[DFT-r2SCAN] Cr2PN3 [#36]: volume = 10.4 Å^3/atom
[DFT-HSE06] CaSiAs2 [#122]: calculated minimum direct band gap = 2.09 eV
[r2SCANh, of the electrons alone, at long wavelengths] NaTaO3 [R-3c]: birefringence δ = 0.013, refractive index = 2.111
[Boltzmann equation in PET-MAD, on a structure that the potential relaxed and DFT didn't] NiPtS2 [#53], temperature: 300: wave-like tunneling fraction of κ_L at 300 K from the Boltzmann transport equation with a machine learning potential = 0.30 %, MLIP-BTE ratio of four-phonon to total scattering for heat-conducting modes at T = 300 K = 8.1 %, MLIP-BTE mean free path Λ_50 at 50% thermal conductivity accumulation at 300 K = 122.8 nm, aa component of the lattice thermal conductivity tensor at 300 K (phonon Boltzmann equation, ML interatomic potential) = 25.12 W/mK, κ_ph,b (300 K, MLIP + BTE) = 29.00 W/mK, c-axis lattice thermal conductivity at 300 K from the Boltzmann transport equation with a machine-learned potential = 33.29 W/mK
[DFT-r2SCAN] ScIr3Si7 [#167]: formation energy per atom = -0.71 eV atom⁻¹
[DFT-r2SCAN] Os2Si3 (osmium sesquisilicide) [#60]: volume = 14.0 Å^3/atom; vs observed: volume 13.74 Å³/atom (diffraction)
[DFT-r2SCAN] (1 1 0) PtSe surface [#131]: surface energy per unit area = 0.85 J/m^2
[DFT-r2SCAN] AgZn2GaO4 [I-42m]: magnetic moment = 0.00 μB per atom
[DFT-r2SCAN] Ag2InAlTe4 [Pmn21], (120) surface: surface energy per unit area = 0.24 J/m^2
[r2SCAN+rVV10] cubic zirconium oxysulfide: magnetic moment = 0.00 μB per atom
[DFT-HSE06] RaNiO3 [#74]: magnetic moment = 0.00 μB per atom
[r2SCAN+rVV10] Cs3TlI4 [#229]: magnetic moment = 0.00 μB per atom
[DFT-HSE06] LiAgIn2Te4 [I-4]: calculated bandgap energy = 1.63 eV
[r2SCAN, of the electrons alone, at long wavelengths] TaOBr3 (tantalum oxytribromide) [#12]: birefringence δ = 0.167, refractive index = 2.027
[DFT-r2SCAN] BN (boron nitride) [#44]: bulk modulus = 168 GPa; vs observed: BN (zinc blende, F-43m): bulk modulus 400 GPa (300 K)
[DFT-r2SCAN] Sc3HfN4 [#221]: v_F (rms) = 9.03 10⁵ m/s, plasma frequency ω_p along a = 5.07 eV, ħω_p,b = 5.07 eV, ω_p,c = 5.07 eV